First-principles data

compound, symmetry, system, method, remark, result, experiment
InScN2, R3m, -, WC, -, computed bandgap 1.25 eV, -
ZrTaNb2N4, P-6m2, -, PET-OMAD-S (machine-learned potential), -, second-order elastic constant C44 161.1 GPa; Poisson's ratio ν_H in the Hill approximation 0.265; polycrystalline longitudinal sound velocity 7.018 km/s; aggregate shear-wave velocity V_S 3.966 km/s; Debye temperature from elastic constants 595.3 K, -
ZnSe, Fm-3m, -, r2SCAN meta-GGA, -, formation energy per atom -0.53 eV/atom, ZnSe (F-43m): formation enthalpy = -163 kJ/mol (298 K)
B3N2P, I-4m2, "+2% biaxial strain in the (100) plane, other dimensions held", MACE-MPA-0+D3(BJ) (machine-learned potential), -, strain-induced change in total energy 11.30 meV atom⁻¹; mean in-plane stress σ_∥ (positive = tensile) 11.91 GPa, -
GaAlP2, P3m1, -, PET-MAD-S 1.6+D3(BJ) (machine-learned potential), -, minimum optical phonon frequency ω_min at the Γ point (imaginary modes negative) 95.85 cm^-1; orientation-averaged phonon thermal conductivity at 300 K 58.83 W/mK; lattice contribution to the thermal conductivity normal to the c axis at 300 K 63.55 W/mK; phonon thermal conductivity along the c-axis at 300 K 49.39 W/mK; average κ_L at 300 K (isotopically pure) 60.26 W/mK, -
half-Heusler ScNiSb, -, +2.25% biaxial strain in the (001) plane, vdW-DF-cx, -, strain-induced change in total energy 13.36 meV atom⁻¹; mean in-plane stress σ_∥ (positive = tensile) 4.885 GPa, -
β-magnesium silicide, -, -3% uniaxial strain along [001], PW91, -, atomic volume 21.0 Å³/atom, unstrained Mg2Si (Fm-3m): volume = 21.22 Å³/atom (diffraction)
antifluorite sodium selenide, Fm-3m, +1% biaxial strain in the (001) plane, SevenNet-0 (machine-learned potential), -, atomic volume 27.6 Å³/atom, unstrained Na2Se (Fm-3m): volume = 26.31 Å³/atom (diffraction)
SnSiO4, Cmmm, -, DFT (PBEsol), -, atomic volume 9.9 Å³/atom, -
VNbCS, R3m, -, DFT (PBEsol), -, formation energy per atom -0.82 eV/atom, -
VTaCO, P-6m2, -, RPBE, -, N(E) within ~0.2 eV of E_F 0.659 states/eV per atom; ⟨v_F⟩ 3.091 10⁵ m/s, -
rhombohedral silver bismuth selenide, R-3m, -, DFT (PBEsol), -, ρ_calc 8.299 g/cm3; mean nearest-neighbor separation 2.842 Å; lattice parameter along the a axis 4.132 Å; c-axis lattice parameter 19.28 Å; mean distance between the selenium site and the 6 closest atoms 2.878 Å, "a = 4.165, c = 19.793 Å (diffraction); AgBiSe2 (P-3m1): density = 7.95 g/cm³ (300 K, X-ray density)"
cuprous oxide, Pn-3m, -, DFT (PBEsol), -, polycrystalline longitudinal sound velocity 4.657 km/s; aggregate shear-wave velocity V_S 0.879 km/s; Debye temperature from elastic constants 128.5 K, "longitudinal speed of sound = 4.5 km/s (single crystal), Debye temperature = 188 K (cuprite, 298 K)"
rhombohedral Al4C3, R-3m, at 4 GPa, AM05, -, atomic volume 11.2 Å³/atom, Al4C3 (R-3m) at ambient pressure: volume = 11.42 Å³/atom (diffraction)
FeSi-type RuSi, P213, -, PET-OMAD-S (machine-learned potential), -, atomic volume 12.9 Å³/atom, -
AgNCO, R3m, -, PET-MAD-S 1.6 (machine-learned potential), -, atomic volume 15.1 Å³/atom, -
Cu3Au-type Pt3Sn, -, -1% biaxial strain in the (001) plane, DFT (PBEsol), -, atomic volume 16.0 Å³/atom, unstrained Pt3Sn (Pm-3m): volume = 16.00 Å³/atom (diffraction)
K2HgO2, I4/mmm, -, r2SCAN meta-GGA, -, atomic volume 21.3 Å³/atom, volume = 21.42 Å³/atom (diffraction)
quartz (silica), P3121, "+1% biaxial strain in the (0001) plane, other dimensions held", GLLB-SC, -, computed E_g^dir 10.01 eV, "unstrained SiO2 (P42/mnm): optical gap = 8.75 eV (single crystal, 290 K, optical absorption threshold)"
ScGe, Cmcm, -, PW91, -, N(E) within ~0.2 eV of E_F 0.508 states/eV per atom, -
B2 MgLa, Pm-3m, "+2% uniaxial strain along [001], other dimensions held", r2SCAN meta-GGA, without LO-TO splitting, highest Γ-point phonon frequency 195 cm^-1, -
Sc2PC2, I4/mmm, -, DFT (PBEsol), -, "second-order elastic constant C33 439.9 GPa; second-order elastic constant C44 103.9 GPa; ħω_p (directional average) 4.580 eV; bare in-plane plasma frequency ω_p,ab 4.045 eV; Drude plasma energy ħω_p along the c axis 5.497 eV; direction-averaged ρλ 15.04 10⁻¹⁶ Ω m²", -
AlB2-type TaB2, P6/mmm, +1.8% shear strain between [1-100] and [0001], WC, -, N(E) within ~0.2 eV of E_F 0.322 states/eV per atom; ⟨v_F⟩ 8.861 10⁵ m/s, -
Ta2PtAl5, P4/mmm, -, r2SCAN meta-GGA, -, atomic volume 15.8 Å³/atom, -